First-principles data

r²SCAN predicts that CsInF3 (space group #225) has a shear modulus G of 13 GPa and a Young modulus of 34 GPa. r²SCAN+rVV10 predicts that BaAc7Sb5Te2Se (space group #47) has a shear modulus G of 30 GPa and a Young modulus of 75 GPa. r²SCAN gives CuV3O9 (space group C2/c) a shear modulus G of 29 GPa and a Young modulus of 70 GPa. r²SCAN+rVV10 gives SnNb2S6 (space group #164) a shear modulus G of 27 GPa and a Young modulus of 69 GPa. r²SCAN predicts that Na2Sr4(O2)5 (space group #2) has a shear modulus G of 28 GPa and a Young modulus of 73 GPa. r²SCAN predicts that Ca4NiSn8P8 (space group R-3m) has a shear modulus G of 36 GPa and a Young modulus of 89 GPa. r²SCAN+rVV10 gives Ge (space group P2/m) a shear modulus G of 41 GPa and a Young modulus of 104 GPa. In experiments on Ge (Fd-3m), the shear modulus is 55.3 GPa and the Young's modulus is 138 GPa. r²SCAN predicts that LiSrBiMoO6 (space group #11) has a shear modulus G of 14 GPa and a Young modulus of 37 GPa. r²SCAN predicts that Li2GaRhTi2O8 (space group #36) has a shear modulus G of 84 GPa and a Young modulus of 215 GPa. r²SCAN gives RbAlAs2S5 (space group #1) a shear modulus G of 9 GPa and a Young modulus of 23 GPa. r²SCAN gives TlTaO3 (space group Pm-3m) a shear modulus G of 117 GPa and a Young modulus of 296 GPa. r²SCAN+rVV10 predicts that SeO3 (space group #148) has a shear modulus G of 33 GPa and a Young modulus of 84 GPa.